Pb2ZrTiO6 (010) (#38) (film thickness 8.0 Å) was studied in MACE-MPA-0+D3(BJ) (machine-learned potential), where its E_surf equals 0.94 J/m^2.

A (0001)-oriented film of Rh2S3 (t ≈ 8 Å, outermost Rh atoms replaced with Ir) was studied in HSE06@PBE, where its ionization potential equals 5.73 eV.

A neutral Cu-on-Ag antisite defect in AgCuIn2Se4 (#82) (calculated in a cell of 32 atoms) was studied in PBE, where its mean radial displacement of the defect's first coordination shell (positive outward) equals -0.172 Å and its greatest distance moved by any host atom equals 0.175 Å.

Within LDA, Ga replacing Si (site 2 of 7) in ordered Ge0.3Si0.7 (#8) (substituted fraction x = 1/21) is found to have a ΔE_sub of 0.32 eV.

Within Stillinger-Weber (force field), Zn6TeS2Se3 (#5) is found to have a V/N of 22.8 Å3/atom.

A two-dimensional crystal of CrNbS2Se2 (#10) (2 layers thick) was studied in PBE, where its net spin moment equals 0.44 μB per atom.

A (100) film of NaFeAs (about 8 Å thick (on the ordered crystal's own axes)) was studied in revPBE, where its work function equals 3.08 eV.

ordered InSb0.5As0.5 (#115) was studied in PET-OMat-S (machine-learned potential), where its Hill-averaged shear modulus GH equals 21.00 GPa, its Young's modulus E in the Hill approximation equals 54.33 GPa, its excess enthalpy over a mechanical mixture of F-43m InSb and F-43m InAs equals 16.12 meV atom⁻¹, its Poisson's ratio (Hill) equals 0.294, its longitudinal sound speed in the polycrystalline material equals 3.663 km s⁻¹ and its speed of sound (shear waves, polycrystal) equals 1.980 km s⁻¹.

InAlPAs (#25) was studied in RPBE, where its theoretical largest energy gap near the Fermi level equals 1.237 eV and its theoretical highest occupied to lowest unoccupied eigenvalue gap equals 1.237 eV.

Within PBE, a neutral W-on-Al antisite defect in TaNb2W4Al (#123) (relative to the pure elements, supercell of 32 atoms) is found to have an E_f of -1.04 eV.

A neutral missing Sn atom (next to 6 Ag and 3 Sc) in ScAgSn (#157) (calculated in a cell of 27 atoms) was studied in PBEsol, where its density of states within about 0.4 eV of the Fermi energy equals 0.406 states/eV per atom.

Within PBEsol, a two-dimensional crystal of Si4H (outermost H replaced by F) is found to have an ionization potential of 6.59 eV.

TiVS2 (010) (#26) (film thickness 11.6 Å) was studied in LDA, where its work function equals 2.40 eV.

CdHgZn6Se8 (Cm) was studied in SevenNet-0 (machine-learned potential), where its E_f equals -0.63 eV/atom.

Within PBE, ordered AlSb0.5P0.5 (#115) is found to have a unit-cell edge length a of 4.140 Å and a c-axis lattice parameter of 5.877 Å.

Within PW91, GeBiSbSe4 (#160) is found to have a theoretical band gap Eg of 0.32 eV.

Within WC, NiFePdCo (#157) is found to have a net spin moment of 1.37 μB per atom. In experiments on NiFePdCo (alloy, Fm-3m), the saturation moment per atom is 1.453 μB (50 K, isothermal magnetization).

Si replacing Al in CuAlSe2 (#38) (substituted fraction x = 1/9) was studied in rev-vdW-DF2, where its unit-cell edge length a equals 3.549 Å, its unit-cell parameter b equals 3.543 Å, its c-axis lattice parameter equals 12.94 Å, its mean distance between the dopant and its 5 nearest neighbours equals 2.596 Å and its volume change per atom equals 0.071 %.

S (001) (#221) (film thickness 20.3 Å) was studied in PBEsol (remark: doubtful: the cells may differ in a second way, such as a distortion that only some of them made, so their differences needn't come from the stated change), where its mean nearest-neighbour distance equals 2.394 Å, its film thickness measured between the outermost atomic centers equals 18.20 Å and its shortest nearest-neighbor distance equals 2.250 Å.

ordered Ta0.25Nb0.75Sb (#25) was studied in PBEsol, where its unit-cell edge length a equals 3.699 Å, its unit-cell parameter b equals 3.707 Å and its c-axis lattice parameter equals 12.07 Å.

The (100) surface of YTeF (P4/nmm) (6.1 Å film) was studied in PBE, where its ionization potential equals 4.12 eV.

B20 NiSi (001) (#198) (film thickness 6.8 Å) was studied in PBE, where its E_surf equals 0.86 J/m^2.

A (11-20)-oriented film of Cd2PCl (≈9-Å-thick layer with the outermost P substituted by Bi, indices in the ordered crystal's lattice basis) was studied in r2SCAN+D3(BJ), where its ionization potential equals 4.92 eV.

P replacing O (site 1 of 2) in MnCr2O4 (#109) (substituted fraction x = 1/16) was studied in revPBE (remark: doubtful: it includes the strain energy of another functional's geometry), where its ΔE_sub equals 4.68 eV.

Ba4ZrTiSn2O12 (#139) was studied in PBE (remark: doubtful), where its hole eff. mass (directional harmonic avg.) equals 1.218 m₀.

A two-dimensional crystal of 4H-SnS2 (3 layers thick) was studied in HSE06@PBE, where its electron affinity equals 5.11 eV. When SnS2 (P-3m1) is measured, the electron affinity is 4.16 eV (single crystal, 300 K, slight surface contamination, possible band bending, XPS and IPES).

The (0001) surface of Ag3AuS2 (R32) (8.2 Å film) was studied in LAK, where its electron affinity equals 5.06 eV.

Within PBE+D3(BJ), a two-dimensional crystal of Bi2Te2S (#166) (2 layers thick) is found to have an electron affinity of 4.52 eV.

Within PBEsol, RePtS2Te2 (#44) is found to have a unit-cell edge length a of 6.901 Å, a unit-cell parameter b of 7.596 Å, a c-axis lattice parameter of 10.57 Å, a mass density of 8.400 g/cc, a mean nearest-neighbour distance of 2.457 Å and a shortest nearest-neighbor distance of 2.321 Å.

InGa2Al2As5 (#8) was studied in r²SCAN (remark: doubtful: it includes the strain energy of another functional's geometry), where its E_f equals -0.50 eV/atom.

A neutral missing Zr atom in ZrW2 (#227) (24-atom simulation cell, W-rich chemical potentials) was studied in MACE-MPA-0 (machine-learned potential), where its E_f equals 4.83 eV.

AgBiO2 (010) (#12) (film thickness 5.3 Å) was studied in LDA, where its ionization potential equals 5.08 eV.